DFT (PBEsol) predicts that MoV2TiO6 in R3, #146 (ε_biax = +2.4% in the (11-20) plane, all other strains zero) (remark: doubtful) has a maximum site-projected spin moment of 1.318 μB and a mean biaxial stress (tension positive) of 11.56 GPa.
Experiment gives CrCuO2 (R-3m) an ordered moment of 2.8 μB (for Cr, give or take 0.2, the largest moment of an elliptical helix, at 5 K, by neutron diffraction, on a single crystal). DFT-LDA gives CrCuO2 in Cmcm, #63 a maximum site-projected spin moment of 2.842 μB.
In experiments on LaFeO3 (orthorhombic perovskite, Pnma), the ordered moment is 4.6 μB (for Fe). LAK gives rhombohedral LaFeO3 in R-3c a maximum site-projected spin moment of 4.198 μB.
hybrid DFT (HSE06) predicts that NiSiO3 in R3c has a maximum site-projected spin moment of 1.717 μB.
PBEsol+U gives SrVO2 in C2/m a maximum site-projected spin moment of 2.538 μB.
mBJ gives AgMn2GaTe4 in I-42m a maximum site-projected spin moment of 4.181 μB.
HSE06+D3(BJ) gives MgVI4 in R-3m (+3.6% uniaxial strain along [11-20], other dimensions held) a maximum site-projected spin moment of 2.828 μB, an elastic strain energy of 7.114 meV/atom and a uniaxial stress (tension positive) of 1.953 GPa.
DFT-LDA gives CuCs3F6 in P-1, #2 (under 4 GPa pressure) a maximum site-projected spin moment of 1.050 μB.
TM gives SbCrF6 in R-3, #148 a maximum site-projected spin moment of 2.798 μB.
M08-HX gives Cs2KMoBrF5 in I4mm a maximum site-projected spin moment of 2.608 μB.
hybrid DFT (HSE06) gives paramontroseite VO2 in Pnma (+3.6% shear strain between [001] and [100]) a maximum site-projected spin moment of 0.889 μB, an elastic strain energy of 2.048 meV/atom and a stress in shear of 1.691 GPa.
hybrid DFT (HSE06) predicts that InCuPd4 in P3m1, #156 (remark: doubtful) has a maximum site-projected spin moment of 0.448 μB.